Ga₂InTeSe₂ in P3m1, trigonal ((0001)-plane biaxial strain: +2%) was studied in r2SCAN+D3(BJ), where its average volume per atom equals 28.8 A^3/atom.
ScSbS in P4/nmm, tetragonal was studied in PET-OMat-S (machine-learned potential), where its C44 equals 6.85 GPa and its Voigt-Reuss-Hill Poisson ratio ν_VRH equals 0.359.
NbTaN in Cm, monoclinic was studied in r²SCAN, where its minimum first-shell coordination distance d_min of Ta equals 2.140 angstrom and its first-shell Ta bond distance (max.) equals 2.160 angstrom.
SnY₂Te₄ in P1, triclinic (Cm atomic arrangement) was studied in r²SCAN, where its average volume per atom equals 35.3 A^3/atom.
bismuth diselenide in C2/m, monoclinic ((001)-plane biaxial strain: -0.75%) was studied in rev-vdW-DF2, where its hole effective mass (harmonic mean over directions) equals 0.219 m₀, its strain energy E_s equals 1.004 meV/atom and its average in-plane stress (tensile positive) equals -0.750 GPa.
CoMn₃Y₂Si₄ in P4̄m2, tetragonal was studied in PBEsol+SOC, where its density of states within about 0.2 eV of the Fermi energy equals 0.717 states/eV per atom, its largest local magnetic moment (spin contribution) equals 2.029 μ_B and its largest absolute orbital contribution to an atom's magnetic moment equals 0.030 μ_B.
Within HSE06, alpha-scandium is found to have a calculated bandgap of 0.00 eV. When it is measured, the band gap is 0 eV (a metal, no gap).
Within mBJ+SOC, SrTlF₃ in Pm3̄m, cubic is found to have a calculated bandgap of 5.94 eV.
SnLi₈GeO₈ in Amm2, orthorhombic (strained +1.5% in shear between [010] and [001]) was studied in G0W0+BSE, where its electron–hole binding energy of the lowest direct excitonic state equals 1.052 eV, its energy of the first bright exciton equals 5.043 eV, its absorption edge at α = 10 μm⁻¹ equals 4.917 eV, its power reflection coefficient at 589 nm equals 7.845 % and its refractive index at a wavelength of 589 nm equals 1.778.
Within LDA, chromium disulfide in P3̄m1, trigonal is found to have a density of states within about 0.4 eV of the Fermi energy of 0.673 states/eV per atom, a DOS spin polarization near E_F of 76.36 % and a largest local magnetic moment (spin contribution) of 2.339 μ_B.
Within PET-OMat-S (machine-learned potential), TaTiCo4Mo2 in P-4m2 is found to have a ΔH_f of 0.08 eV atom⁻¹.
Within HSE06+D3, AsS₂ in C2/m, monoclinic is found to have a lattice constant a of 12.30 angstrom, a length of lattice vector b of 3.673 angstrom, a c lattice constant of 6.823 angstrom, a calculated density of 3.284 g/cm^3, a mean NN distance of 2.162 angstrom and a conventional unit cell angle β of 114.2 degrees.
Within r²SCAN, Sr2TeSeV4O16 in C2/m is found to have a lattice constant a of 16.82 angstrom, a length of lattice vector b of 5.721 angstrom, a c lattice constant of 8.593 angstrom, a calculated density of 3.850 g/cm^3, a mean NN distance of 1.806 angstrom and a conventional unit cell angle β of 118.6 degrees.
PtCoRhV in Pmmm, orthorhombic was studied in MACE-MPA-0 (machine-learned potential), where its Voigt–Reuss–Hill shear modulus equals 147.7 GPa, its aggregate Young's modulus Y (VRH) equals 369.9 GPa, its Voigt-Reuss-Hill Poisson ratio ν_VRH equals 0.252, its v_L (polycrystal) equals 5.944 km s⁻¹, its polycrystalline shear wave velocity equals 3.421 km s⁻¹ and its Debye temperature Θ_D from the average sound velocity equals 476.0 K.
ReWNb₂S₈ in Pmm2, orthorhombic was studied in rVV10, where its lowest zone-center optical phonon frequency (negative if imaginary) equals 25.31 cm-1.
Within GGA-PBEsol, VZr₂N₃ in Immm, orthorhombic is found to have a first-shell Zr bond distance (max.) of 2.270 angstrom.
Within MACE-MPA-0 (machine-learned potential), Sn₂InCuO₆ in R3, rhombohedral is found to have a Voigt–Reuss–Hill shear modulus of 45.86 GPa, an aggregate Young's modulus Y (VRH) of 121.2 GPa, a C11 of 236.7 GPa, a C12 of 122.6 GPa, a C13 of 65.69 GPa and a C33 of 122.0 GPa.
Ga₂F₃ in C2/m, monoclinic (4 GPa) was studied in GGA-PBEsol, where its average electron effective mass equals 0.60 m₀.
HfGa₂BaO₆ in P4/mmm, tetragonal was studied in MACE-MPA-0 (machine-learned potential), where its ΔH_f equals -2.32 eV atom⁻¹.
In₂CaSb in P4/mmm, tetragonal (4.5 GPa) was studied in GGA-PBEsol, where its calculated bandgap equals 0.00 eV.
ordered GaP₀.₅As₀.₅ in P4̄m2, tetragonal was studied in GW (G0W0 from PBE), where its calculated bandgap equals 1.82 eV. In the lab, GaP0.5As0.5 (alloy, F-43m) shows a band gap of 2.0 eV (300 K).
CdZnTiSe4 in I-4 was studied in GGA-PBEsol, where its average electron effective mass equals 0.65 m₀.
InNiY in P6̄2m, hexagonal (+3% (101̄0) biaxial strain, out-of-plane dimension fixed) was studied in WC, where its density of states within about 0.2 eV of the Fermi energy equals 0.848 states/eV per atom.
Within MACE-MPA-0 (machine-learned potential), Zr2N2O in C2/m is found to have an average volume per atom of 12.6 A^3/atom.
Within r²SCAN, CoPtNi2Si5 in Imm2 is found to have an average volume per atom of 13.3 A^3/atom.
Within HSE06, ordered Ta₀.₅Nb₀.₅Mo₆ in R3̄, rhombohedral is found to have a calculated bandgap of 0.00 eV.
InRuSe₄ in P2₁/c, monoclinic was studied in MACE-MPA-0 (machine-learned potential) (remark: doubtful: it relaxed to a cell whose proportions differ from the given one's by over 8%), where its ΔH_f equals -0.27 eV atom⁻¹.
Cu₂ScLuO₂Se₂ in P4mm, tetragonal was studied in HSE06, where its average volume per atom equals 15.5 A^3/atom.
Ru₅CrSi₄ in P4/mmm, tetragonal was studied in r²SCAN (remark: not the ground state), where its lattice constant a equals 2.914 angstrom, its c lattice constant equals 14.80 angstrom, its calculated density equals 8.849 g/cm^3 and its mean NN distance equals 2.506 angstrom.
Within MACE-MPA-0 (machine-learned potential), CoPd2Ni3GeSi5 in Pmm2 (remark: without LO-TO splitting) is found to have a top zone-centre optical mode of 346 cm-1.
Within GGA-PBEsol, TlPdY in P6̄2m, hexagonal is found to have a density of states within about 0.2 eV of the Fermi energy of 0.678 states/eV per atom.
Pb₃CdZr₅ in P6₃/mcm, hexagonal ((0001)-plane biaxial strain: +1%) was studied in HSE06, where its density of states within about 0.4 eV of the Fermi energy equals 0.591 states/eV per atom.